crystal, space group, system, lab value, theory, remark, ΔH_f [eV per atom]
Cs2HfF6 (cesium hexafluorohafnate), P-3m1, -, -, rev-vdW-DF2, -, -3.58
Cu4O3, I4_1/amd, -, -, BEEF-vdW, -, -0.51
FeGa3 (iron trigallide), P4_2/mnm, based on the r2SCAN crystal structure, "formation enthalpy = -99.2 kJ/mol (powder, 298 K, direct synthesis calorimetry)", RPA, -, -0.24
Ba2HgS5, Pnma, -, -, SCAN, -, -1.36
Nb2C, Pnma, -, Nb2C (hexagonal): formation enthalpy = -186.2 kJ/mol (298 K), rev-vdW-DF2, -, -0.55
K2O2 (potassium peroxide), Cmce, -, "formation enthalpy = -494.1 kJ/mol, or -1.28 eV/atom (298.15 K)", HSE06+D3, -, -1.18
SmAlO3 (samarium aluminate), Pnma, -, "formation enthalpy = -1790 kJ/mol (perovskite, 298 K)", HSEsol, -, -3.55
Li2In2GeSe6, Cc, -, -, DFT-LDA, -, -0.66
RbY(TeO3)2, Pnma, -, -, PBE0, -, -1.92
full-Heusler Ru2TiSi, -, -, -, HSE06 hybrid DFT, -, -1.18
B2 LaMg, Pm-3m, -, "formation enthalpy = -24.3 kJ/mol (β-brass type, 292 K)", DFT (PBEsol), -, -0.09
IrSn2, Fm-3m, -, -, r2SCAN meta-GGA, -, -0.29
cubic double perovskite barium yttrium tantalate, -, -, -, r²SCAN+D3, -, -3.52
L12 Zr3Al, -, -, -, r²SCAN+D3, -, -0.31
Ba2V4Te3O18, C2/c, -, -, revPBE, it relaxed far from the starting structure, -1.98
θ-Fe4Al13, -, -, -, BLYP, -, -0.36